Computed values

Within PBEsol, the point defect Au_{Al} (site 1 of 2) in rhombohedral Al4Zr2C5 (R-3m, rhombohedral) (1 in 12) is found to have a unit-cell parameter a of 3.329 Å, a lattice constant c of 41.70 Å, an average of the 4 shortest interatomic distances from the doping site of 2.200 Å and a volume change per atom of 1.983 %.
Ir substituting for Co in Hf2CoGe2 (Cmmm) (1 in 6) was studied in r2SCAN, where its unit-cell parameter a equals 8.853 Å, its b-axis length equals 8.853 Å, its lattice constant c equals 4.185 Å, its average of the 4 shortest interatomic distances from the doping site equals 2.503 Å and its volume change per atom equals 0.826 %.
The point defect Pt_{Rh} in trigonal SrRh2O6 (P-31m, trigonal) (1 in 6) was studied in PBEsol, where its unit-cell parameter a equals 5.203 Å, its lattice constant c equals 5.190 Å, its average of the 6 shortest interatomic distances from the doping site equals 1.963 Å and its volume change per atom equals 0.872 %.
Within r2SCAN, the point defect Ge_{Ga} in orthorhombic CaMg5Ga2 (Immm, orthorhombic) (1 in 6) (remark: doubtful: the k-mesh, or the interpolation on it, may be too coarse) is found to have a unit-cell parameter a of 4.318 Å, a b-axis length of 8.246 Å and a lattice constant c of 10.30 Å.
Within r2SCAN, triclinic In3SnBi (P-1, triclinic) is found to have a unit-cell parameter a of 4.865 Å, a b-axis length of 5.012 Å and a lattice constant c of 12.06 Å.
Within r2SCAN, rhombohedral Zr4Ru (R-3m, rhombohedral) is found to have a unit-cell parameter a of 4.860 Å, a lattice constant c of 15.08 Å, a mass per unit volume of 7.526 g cm⁻³, an average nearest-neighbor distance ⟨dNN⟩ of 2.795 Å and an avg. distance from Zr to its 4 NNs of 2.897 Å.
Within r2SCAN, the point defect Ga_{Zn} in tetragonal BaAg2Zn2 (I4/mmm, tetragonal) (1 in 10) is found to have a unit-cell parameter a of 4.803 Å, a lattice constant c of 10.05 Å, an average of the 5 shortest interatomic distances from the doping site of 2.682 Å and a volume change per atom of 0.188 %.
Within r2SCAN, rhombohedral ScZr3Co8 (R3m, rhombohedral) is found to have a unit-cell parameter a of 4.825 Å and a lattice constant c of 23.64 Å.
Within r2SCAN, Ge2Si (Cm) is found to have a unit-cell parameter a of 20.44 Å, a b-axis length of 3.936 Å, a lattice constant c of 6.500 Å and a conventional unit-cell parameter β of 90.01 degrees.
Measurements on Sr2CuO3 (Immm) find a = 3.503, b = 3.916, c = 12.716 Å (diffraction, on the paper's own axes). orthorhombic Sr2CuO3 (Immm, orthorhombic) was studied in r2SCAN, where its unit-cell parameter a equals 3.510 Å, its b-axis length equals 3.928 Å and its lattice constant c equals 12.59 Å.
Within r2SCAN, the point defect Zr_{Cd} in wurtzite CdS (1 in 18) is found to have a unit-cell parameter a of 4.176 Å, a lattice constant c of 6.772 Å, an average of the 4 shortest interatomic distances from the doping site of 2.542 Å and a volume change per atom of 0.645 %.
AcSCl (F-43m) was studied in r2SCAN, where its unit-cell parameter a equals 7.060 Å.
monoclinic Ca3Mg2Ga (C2/m, monoclinic) was studied in r2SCAN, where its unit-cell parameter a equals 5.380 Å, its b-axis length equals 16.27 Å and its lattice constant c equals 7.811 Å.
Within r2SCAN, the point defect Sn_{Sc} in monoclinic LaScTl2Se4 (P2/m, monoclinic) (1 in 4) is found to have a unit-cell parameter a of 7.310 Å, a b-axis length of 4.229 Å, a lattice constant c of 8.019 Å, an average of the 6 shortest interatomic distances from the doping site of 2.936 Å and a volume change per atom of 0.871 %.
Within r2SCAN, the point defect Zn_{Mg} (site 1 of 2) in tetragonal Mg3Pt12Au (P4/mmm, tetragonal) (1 in 6) is found to have a unit-cell parameter a of 3.943 Å, a lattice constant c of 15.72 Å, an average of the 12 shortest interatomic distances from the doping site of 2.762 Å and a volume change per atom of -0.316 %.
Within r2SCAN, tetragonal LaPt2Zn2 (I4/mmm, tetragonal) is found to have a unit-cell parameter a of 4.048 Å.